Compound & Symmetry & Theory & Mean atomic volume [Å³/atom] & observed \\
\hline
MnP-type PdGe & Pnma & PET-OMATPES (a learned potential that was trained on r2SCAN), at its own relaxed structure and not DFT's & 16.1 & volume 15.75 Å³/atom (diffraction) \\
B1 potassium hydride & - & rVV10 & 21.8 & volume 23.15 Å³/atom (diffraction) \\
α-potassium nitrate & - & RPBE & 19.0 & volume 15.96 Å³/atom (298 K, diffraction) \\
La$_{3}$Ni & #62 & r2SCAN0 & 32.1 & - \\
thorium sesquisulfide & #62 & revTPSS & 23.0 & volume 23.61 Å³/atom (diffraction) \\
P2Se5 & P21/c & BEEF-vdW & 33.1 & volume 26.97 Å³/atom (295 K, diffraction) \\
MgAl2O4 spinel & Fd-3m & PET-OMATPES (a learned potential that was trained on r2SCAN), at its own relaxed structure and not DFT's & 9.4 & volume 9.45 Å³/atom (diffraction) \\
NaVSi$_{2}$O$_{6}$ pyroxene & - & LAK & 10.8 & volume 10.67 Å³/atom (diffraction) \\
Gd$_{5}$Si$_{3}$ & #193 & LAK & 26.3 & volume 25.19 Å³/atom (diffraction) \\
KEuSiS$_{4}$ & #4 & vdW-DF-cx & 24.6 & volume 24.64 Å³/atom (170 K, diffraction) \\
Sr$_{3}$Cr$_{2}$O$_{8}$ & #166 & RPBE & 14.9 & volume 13.89 Å³/atom (diffraction) \\
KEuPSe$_{4}$ & #11 & BEEF-vdW & 31.4 & volume 29.30 Å³/atom (173 K, diffraction) \\
rutile titanium dioxide & - & PET-OMATPES (a learned potential that was trained on r2SCAN), at its own relaxed structure and not DFT's & 10.4 & volume 10.39 Å³/atom (diffraction) \\
Co$_{2}$MnGe & #225 & r2SCAN+rVV10 & 11.4 & - \\
tin niobate & #15 & rVV10 & 13.4 & volume 12.87 Å³/atom (diffraction) \\
hexagonal Pd$_{2}$Ge & - & rVV10 & 15.9 & - \\
B2 ScRu & #221 & rev-vdW-DF2 & 16.2 & volume 16.43 Å³/atom (diffraction) \\
samarium scandate & #62 & revPBE+D3 & 12.7 & volume 12.70 Å³/atom (diffraction) \\
Tl$_{2}$CdSnSe$_{4}$ & #121 & HSE06+D3 & 26.6 & - \\
Nd$_{4}$InSbS$_{9}$ & #96 & PBE+D3 & 23.5 & volume 23.53 Å³/atom (293 K, diffraction) \\
Th$_{3}$Si$_{2}$ & #127 & PBE & 25.6 & volume 25.50 Å³/atom (diffraction) \\
CsBiGeS$_{4}$ & #14 & vdW-DF3-opt2 & 28.1 & volume 28.72 Å³/atom (153 K, diffraction) \\
rock-salt silver chloride & #225 & PBEsol & 20.2 & volume 21.33 Å³/atom (diffraction) \\
anglesite (lead sulfate) & - & PBE & 14.1 & - \\